DFT results

With DFT (r2SCAN), we obtain for cubic In1 O1 Ti3 (Pm$\bar{3}$m, No. 221) a volume per atom of 14.8 Å³ per atom.

Calculations on hexagonal Ir19 La5 P12 (P$\bar{6}$2m, No. 189) with DFT (r2SCAN) yield a volume per atom of 15.8 Å³ per atom.

With r2SCAN+U, we obtain for tetragonal Nb1 O32 Sr16 V7 (P4/mmm, No. 123) a volume per atom of 13.5 Å³ per atom.

Calculations on MgVO3 (Pnma) with r2SCAN+U yield a volume per atom of 9.5 Å³ per atom. In the lab, MgVO3 (Cmmm) shows a volume of 13.88 Å³/atom (diffraction).

With r2SCAN0, we obtain for Sr23Hf4VO32 (Cmmm) a volume per atom of 16.9 Å³ per atom.

Calculations on orthorhombic Cu2 Fe1 O4 (Imma, No. 74) with r2SCAN+U+rVV10 yield a volume per atom of 10.1 Å³ per atom.

Calculations on hexagonal Hf7 Ta1 (P$\bar{6}$m2, No. 187) (without spin polarization) with DFT (r2SCAN) yield a volume per atom of 21.7 Å³ per atom.

With DFT (r2SCAN), we obtain for trigonal Hf1 N3 Y2 (P$\bar{3}$m1, No. 164) a volume per atom of 13.4 Å³ per atom.